Computed values

Li<sub>2</sub>O [Pnma], +1.6% [100] uniaxial strain by HSE -> volume per atom 7.6 Å^3/atom; vs measured: unstrained Li2O (Fm-3m): volume = 8.18 Å³/atom (diffraction)
CoGeSi [P2<sub>1</sub>/m] by AM05 -> volume per atom 13.3 Å^3/atom
Na<sub>2</sub>MnSnS<sub>4</sub> [I-4], +1% (001) biaxial strain by GGA-PBEsol (remark: doubtful: it relaxed to a cell whose proportions differ from the given one's by over 8%) -> volume per atom 24.6 Å^3/atom
Ca<sub>3</sub>Ag<sub>2</sub>Zn<sub>2</sub>P<sub>4</sub> [P-3m1] by GGA-PBEsol -> volume per atom 19.6 Å^3/atom
BeAg₂GeTe₄ [I-42m] by HSE -> volume per atom 28.8 Å^3/atom
ScZrN [P-6m2] by r²SCAN+D3(BJ)-ATM -> volume per atom 15.8 Å^3/atom
rock-salt CaO [Fm-3m], -1.6% (111) biaxial strain by r²SCAN -> volume per atom 13.5 Å^3/atom; vs measured: unstrained CaO (Fm-3m): volume = 13.92 Å³/atom (300 K, diffraction)
Ga<sub>2</sub>AlP<sub>2</sub>Sb [I-4m2], pressurized to 4.5 GPa by GGA-PBEsol -> volume per atom 21.6 Å^3/atom
Zn<sub>5</sub>SSe<sub>4</sub> [R3m], +1.2% (11-20) biaxial strain by Stillinger-Weber (force field) -> volume per atom 22.5 Å^3/atom
Al<sub>2</sub>B<sub>3</sub>N<sub>5</sub> [Imm2] by r²SCAN -> volume per atom 7.6 Å^3/atom
KRbH<sub>2</sub>F<sub>4</sub> [I422], pressurized to 2 GPa by r²SCAN -> volume per atom 13.6 Å^3/atom
Fr<sub>2</sub>PI<sub>5</sub> [I4mm] by BEEF-vdW -> volume per atom 54.3 Å^3/atom
LiCo<sub>2</sub>Ge [Fm-3m] by GGA-PBEsol -> volume per atom 10.6 Å^3/atom; vs measured: volume = 11.41 Å³/atom (diffraction)
Ag2HgGeTe4 [I-42m] by vdW-DF -> volume per atom 34.9 Å^3/atom
Zn2ScGa3O8 [R-3m] by r²SCAN -> volume per atom 10.7 Å^3/atom
CuPdAs [F-43m] by r²SCAN -> volume per atom 16.1 Å^3/atom
Ta<sub>5</sub>Fe [P4/mmm] by TM -> volume per atom 16.7 Å^3/atom
In2Ge2O7 [Fd-3m] by PBE0 -> volume per atom 10.4 Å^3/atom; vs measured: In2Ge2O7 (C2/m): volume = 12.73 Å³/atom (300 K, diffraction)
ErMnIr<sub>4</sub> [F-43m] by PET-OMat-S (machine-learned potential) (remark: not the ground state) -> volume per atom 17.1 Å^3/atom
SrCaSb<sub>4</sub> [P-1], -1% (001) biaxial strain by r²SCAN -> volume per atom 30.7 Å^3/atom
Y2TiMoO8 [I-4] by HSE -> volume per atom 12.1 Å^3/atom
bcc W, +0.5% [111] uniaxial strain by EAM (force field) -> volume per atom 15.5 Å^3/atom; vs measured: unstrained W (Im-3m): volume = 15.85 Å³/atom (diffraction)
In<sub>3</sub>GaSe<sub>3</sub>S [Cm], +0.5% [001] uniaxial strain by r²SCAN+D3(BJ) -> volume per atom 27.6 Å^3/atom
Cd<sub>2</sub>PbS<sub>2</sub>Te [I-4m2] by r²SCAN -> volume per atom 31.9 Å^3/atom
SrAg4Sb2 [R-3m], +2% uniaxial strain along [11-20] by PET-OMat-S (machine-learned potential) -> volume per atom 24.1 Å^3/atom; vs measured: unstrained SrAg4Sb2 (R-3m): volume = 23.19 Å³/atom (295 K, diffraction)
LaPdAs [I4<sub>1</sub>md] by SevenNet-0 (machine-learned potential) -> volume per atom 23.0 Å^3/atom
LiCuIn<sub>2</sub>Se<sub>4</sub> [I-42m] by PBE0-1/3 -> volume per atom 25.2 Å^3/atom
SnGe<sub>3</sub> [P3m1], -3% [11-20] uniaxial strain by GGA-PBEsol -> volume per atom 25.2 Å^3/atom
MnCoPtNi [P-1] by r²SCAN -> volume per atom 12.9 Å^3/atom
Mg2Sn2Se3Te [Cm] by MACE-MPA-0 (machine-learned potential) -> volume per atom 26.3 Å^3/atom
CsZnP [P-6m2] by GGA-PBEsol -> volume per atom 27.1 Å^3/atom
LuTiSn [P4/nmm] by MACE-MPA-0 (machine-learned potential) -> volume per atom 22.7 Å^3/atom